Computed values

With DFT (PBEsol), we obtain for titanium nitride (TiN) a density of electronic states g(E) within roughly 0.4 eV on either side of the Fermi level of 0.402 states/eV per atom, a free-carrier plasma energy averaged over all directions of 7.912 eV and a product of resistivity and electron mean free path, averaged over directions of 5.961 10⁻¹⁶ Ω m². In the lab, it shows a plasma energy of 7 eV. With AM05, we obtain for Al [Fm-3m] a density of electronic states g(E) within roughly 0.4 eV on either side of the Fermi level of 0.391 states/eV per atom, a free-carrier plasma energy averaged over all directions of 12.40 eV and a product of resistivity and electron mean free path, averaged over directions of 5.024 10⁻¹⁶ Ω m². Experimentally, Al (Fm-3m) has a plasma energy of 14.9 eV and a product of resistivity and mean free path of 7.6 10⁻¹⁶ Ω m² (single crystal, by Fuchs' model, residual resistivity against thickness). With DFT-LDA, we obtain for Nb2C [P-3m1] a density of electronic states g(E) within roughly 0.4 eV on either side of the Fermi level of 0.513 states/eV per atom. With DFT (PBEsol), we obtain for CsCl-type YTl [Pm-3m, no. 221] a density of electronic states g(E) within roughly 0.4 eV on either side of the Fermi level of 0.687 states/eV per atom. Calculations on copper disulfide (CuS<sub>2</sub>) [Pa-3, no. 205] with DFT (PBEsol) yield a density of electronic states g(E) within roughly 0.4 eV on either side of the Fermi level of 0.494 states/eV per atom, an isotropic shear modulus μ (Hill approximation) of 40.59 GPa, a polycrystalline Young's modulus (Hill) of 106.4 GPa, a c<sub>11</sub> of 138.6 GPa, a c<sub>12</sub> of 71.32 GPa and a c<sub>44</sub> of 46.01 GPa. Calculations on NiSi2 [Fm-3m] with DFT (PBEsol) yield a density of electronic states g(E) within roughly 0.4 eV on either side of the Fermi level of 0.269 states/eV per atom and a highest Gamma-point phonon wavenumber of the calculated cell of 409.3 cm^-1. With r2SCAN+rVV10, we obtain for ScAlRh<sub>2</sub> [P4/mmm, no. 123] a density of electronic states g(E) within roughly 0.4 eV on either side of the Fermi level of 0.213 states/eV per atom. With DFT-LDA, we obtain for Zr3TiN4 [Pm-3m] a density of electronic states g(E) within roughly 0.4 eV on either side of the Fermi level of 0.380 states/eV per atom and a mixing enthalpy with respect to Fm-3m TiN and Fm-3m ZrN of 58.89 meV atom⁻¹. With SCAN, we obtain for rock-salt TaC [Fm-3m] (remark: doubtful) a density of electronic states g(E) within roughly 0.4 eV on either side of the Fermi level of 0.299 states/eV per atom. Calculations on BeCu [R-3m, no. 166] with WC yield a density of electronic states g(E) within roughly 0.4 eV on either side of the Fermi level of 0.226 states/eV per atom. Calculations on ZrTaC<sub>2</sub> [P4/nmm, no. 129] (2 + 2 superlattice) with DFT (PBEsol) yield a density of electronic states g(E) within roughly 0.4 eV on either side of the Fermi level of 0.261 states/eV per atom. With LAK, we obtain for hcp Mg [P63/mmc] a density of electronic states g(E) within roughly 0.4 eV on either side of the Fermi level of 0.331 states/eV per atom.